{"formula": "SnCu", "case": "film, in (10-10) orientation,, roughly 7 angstroms thick", "xc": "PBEsol", "density of states within about 0.2 eV of the Fermi level [states/eV per atom]": 0.517}
{"formula": "TaMoS3Se", "sg": "P3m1", "xc": "rev-vdW-DF2", "density of states within about 0.4 eV of the Fermi level [states/eV per atom]": 0.355}
{"formula": "r-BN", "case": "nanosheet, 2-layer stack", "xc": "rev-vdW-DF2", "cleavage energy [J/m²]": 0.4}
{"formula": "rhombohedral AlInO3", "sg": "R3c, rhombohedral", "xc": "RPBE", "mean electron mass [electron masses]": 0.29}
{"formula": "orthorhombic YSc2In2N5", "sg": "Imm2, orthorhombic", "case": "(0 1 0) surface, slab thickness = 4.6 Å", "xc": "r2SCAN+rVV10", "surface energy [J/m²]": 1.2}
{"formula": "Cs2O", "case": "film, in (11-20) orientation,, ~8 Å thick, outermost Cs replaced by Rb", "xc": "PBE+D3(BJ)", "electron affinity [eV]": 1.5}
{"formula": "WMo2S3Se3", "sg": "Cm", "case": "sheet, 2 layers", "xc": "HSEsol", "remark": "doubtful", "electron affinity [eV]": 3.4}
{"formula": "orthorhombic CuAlF4", "sg": "Cmmm, orthorhombic", "xc": "SevenNet-l3i5 (machine-learned potential)", "remark": "doubtful: it relaxed to a cell whose proportions differ from the given one's by over 8%", "volume [Å³ per atom]": 13}
{"formula": "monoclinic NaAgCo2O4", "sg": "C2/m, monoclinic", "case": "(0 1 0) surface, slab thickness = 5.7 Å", "xc": "PBEsol", "ionization potential [eV]": 3.7}
{"formula": "CoSi2", "case": "film, in (110) orientation,, roughly 8 angstroms thick", "xc": "PBEsol", "work function [eV]": 5.0}
{"formula": "tetragonal ordered Ge0.5Si2.5N4", "sg": "I-4, tetragonal", "case": "Sb at the Si position (site 2 of 2), substituted fraction x = 1/10", "xc": "r2SCAN", "net spin moment of the cell [μB]": 1, "largest spin moment on one atom [μB]": 0.188}
{"formula": "rocksalt SrO", "sg": "Fm-3m, cubic", "case": "(1 1 0) surface, slab thickness = 7.2 Å", "xc": "HSE06@PBE", "theoretical band gap [eV]": 3.2, "experiment": "bulk SrO (Fm-3m): band gap = 5.7 eV"}
{"formula": "trigonal Mg2CdZnO4", "sg": "P3m1, trigonal", "case": "(11-20) surface, slab thickness = 8.4 Å", "xc": "SCAN", "electron affinity [eV]": 4.1}
{"formula": "Ge2PBr", "sg": "Pmn21", "xc": "rev-vdW-DF2", "volume [Å³ per atom]": 23}
{"formula": "monoclinic LiCaHSiO4", "sg": "P2_1, monoclinic", "xc": "MACE-MPA-0+D3(BJ) (machine-learned potential)", "shear modulus (Hill average) [GPa]": 51.84, "Young's modulus (Hill average) [GPa]": 128.5, "highest zone-centre vibration of the computed cell [cm⁻¹]": 2093, "Poisson's ratio (Hill average)": 0.239, "longitudinal speed of sound in a polycrystal [km/s]": 7.499, "transverse speed of sound in a polycrystal [km/s]": 4.390}
{"formula": "MgZn3Si4N8", "sg": "P1", "xc": "PET-OMAD-S (machine-learned potential)", "volume [Å³ per atom]": 10}
{"formula": "trigonal In3P2As", "sg": "P3m1, trigonal", "case": "(11-20) surface, slab thickness = 8.3 Å", "xc": "r2SCAN", "electron affinity [eV]": 3.9}
{"formula": "tetragonal Co2NiAl", "sg": "I4/mmm, tetragonal", "xc": "PBEsol", "density of states within about 0.2 eV of the Fermi level [states/eV per atom]": 1.161, "mean Fermi velocity [10⁵ m/s]": 2.285, "spin polarisation near the Fermi level [%]": -63.84, "largest spin moment on one atom [μB]": 1.174}
{"formula": "In5Al2P6As", "sg": "Imm2", "xc": "PBE", "lattice constant a [Å]": 4.137, "lattice constant b [Å]": 4.145, "lattice constant c [Å]": 41.01}
{"formula": "AuCuSn2", "case": "film, in (10-10) orientation,, ~7 Å thick, outermost Sn replaced by In", "xc": "PBE", "work function [eV]": 3.6}
{"formula": "CaBe2Ge2", "sg": "P4/nmm", "case": "(100) surface, 8.1 Å film", "xc": "PBE+D3(BJ)", "work function [eV]": 3.9}
{"formula": "Au", "case": "(1 1 1) surface, slab thickness = 4.7 Å", "xc": "r2SCAN+D3(BJ)", "work function [eV]": 5.5, "experiment": "work function = 5.3 eV (single crystal, (111) face)"}
{"formula": "Td-WSe2", "sg": "Pmn21", "case": "sheet, 2 layers", "xc": "optB86b-vdW", "work function [eV]": 5.1, "experiment": "WSe2 (P63/mmc): work function = 3.95 eV (monolayer, film, UPS)"}
{"formula": "rocksalt PbSe", "sg": "Fm-3m, cubic", "xc": "LDA", "shear modulus (Hill average) [GPa]": 31.81, "Young's modulus (Hill average) [GPa]": 81.02, "elastic constant C11 [GPa]": 151.5, "elastic constant C12 [GPa]": 13.75, "elastic constant C44 [GPa]": 17.84, "Poisson's ratio (Hill average)": 0.274, "experiment": "shear modulus = 25.3 GPa (rock salt, ultrasonic sound velocity), Young's modulus = 64.3 GPa (polycrystal, resonant ultrasound spectroscopy), C11 = 124 GPa (300 K), C12 = 19.3 GPa (300 K), C44 = 16 GPa (cubic), Poisson's ratio = 0.29 (300 K, ultrasonic pulse-echo)"}
{"formula": "K2H4PN", "sg": "Pm", "case": "Rb substituting for K (14-fold site), 1 in 8", "xc": "PBE", "lattice constant a [Å]": 5.773, "lattice constant b [Å]": 4.350, "lattice constant c [Å]": 6.184, "mean distance from the doped site to its 14 nearest neighbours [Å]": 3.408, "change in volume per atom [%]": 1.956}
{"formula": "orthorhombic Cu2WS2Se2", "sg": "Fmm2, orthorhombic", "case": "nanosheet, 2-layer stack", "xc": "PBE+D3(BJ)", "cleavage energy [J/m²]": 0.5}
{"formula": "orthorhombic HfGeO4", "sg": "Cmmm, orthorhombic", "case": "(1 0 0) surface, slab thickness = 9.8 Å", "xc": "HSE06@PBE", "electron affinity [eV]": 6.8}
{"formula": "orthorhombic In3PAsSb", "sg": "Imm2, orthorhombic", "case": "(1 0 0) surface, slab thickness = 8.9 Å", "xc": "HSEsol", "ionization potential [eV]": 5.1}
{"formula": "Mg2ZnO3", "sg": "Immm", "case": "(001) surface, 13.6 Å film", "xc": "SevenNet-0 (machine-learned potential)", "surface energy [J/m²]": 2.0}
{"formula": "triclinic Ta2W2Se7Te", "sg": "P1, triclinic", "case": "I at the Se position (site 6 of 7), substituted fraction x = 1/14", "xc": "PET-MAD-S 1.6 (machine-learned potential)", "remark": "doubtful: it includes the strain energy of another functional's geometry", "substitution energy [eV]": 0.8}
{"formula": "γ-TaNO", "case": "(1 0 0) surface, slab thickness = 12.4 Å", "xc": "PBEsol", "surface energy [J/m²]": 1.0}
{"formula": "rhombohedral MgInAlO4", "sg": "R3m, rhombohedral", "case": "(11-20) surface, slab thickness = 8.2 Å", "xc": "PBE", "remark": "doubtful: it includes the strain energy of another functional's geometry", "surface energy [J/m²]": 1.2}